Calculated properties

At the DFT-r2SCAN level, monoclinic YAl₃S₆ (space group C2/c) shows a density of 2.95 g/cm³, an energy above competing phases of 24 meV/atom and a cohesive energy of 4.78 eV/atom. According to DFT-r2SCAN, NdYSc2O6 (space group P21/m) has a density of 5.51 g/cm³ and an energy above competing phases of 14 meV/atom. According to DFT-r2SCAN, TcAl2 (space group I4/mmm) has a largest atomic moment of 0.51 μB, a magnetisation of 0.22 T, a size of the spin polarisation at Fermi level of 50 % and a lead of parallel spins over the best other order of 4 meV per magnetic atom. According to DFT-r2SCAN, rhombohedral Ti₉PbSi₂C₆ (space group R3m) has a bulk modulus of 179 GPa. At the DFT-r2SCAN level, the (110) surface plane of monoclinic Cs₆MgSc₄TiS₁₂ (space group P2/m) shows a surface energy of 0.29 J/m2. At the DFT-r2SCAN level, ordoñezite (ZnSb₂O₆) shows a volume of 11.3 Å³/atom. In the lab, ZnSb2O6 (P42/mnm) shows a volume of 11.19 Å³/atom (diffraction). According to r²SCAN+rVV10, monoclinic Hf₂SnO₆ (space group P2₁/c) has a theoretical least direct gap of 3.28 eV. According to DFT-r2SCAN, Heusler Ir2MnAl (space group Fm-3m) has an energy of formation of -0.75 eV/atom. According to PBEsol+DMFT at 600 K, VB2O4 (space group Cc) (double counting: following, bands: pbesol, kelvin: 600) has a magnetic ions' share of the states at the poorer edge of the gap by DMFT, taken as 0 if there is no gap or a wide band sets it of 78 %. At the DFT-r2SCAN level, MnNi2 (space group I41/amd) shows a volume of 11.5 Å³/atom. According to r²SCAN+rVV10, rhombohedral AcTlPo₂ (space group R3̄m) has a shear modulus of 16 GPa and a Young's modulus of 40 GPa. According to r²SCAN+rVV10, rhombohedral Pb₂InSbTe₄ (space group R3̄m) has a volume of 33.2 Å³/atom. At the DFT-r2SCAN level, tetragonal HfCu₂ (space group I4/mmm) (treated as non-magnetic) shows a bulk modulus of 148 GPa. At the DFT-r2SCAN level, the (111̄) surface plane of monoclinic NaOsSiO₅ (space group C2/c) shows a surface energy of 1.27 J/m2. At the DFT-r2SCAN level, orthorhombic PrNiGe₃ (space group Cmmm) (remark: 4f moments left out) shows a net moment of 0.00 μB/atom. At the DFT-r2SCAN level, tetragonal LaHfFe₂ (space group I4/mmm) shows a volume of 20.8 Å³/atom.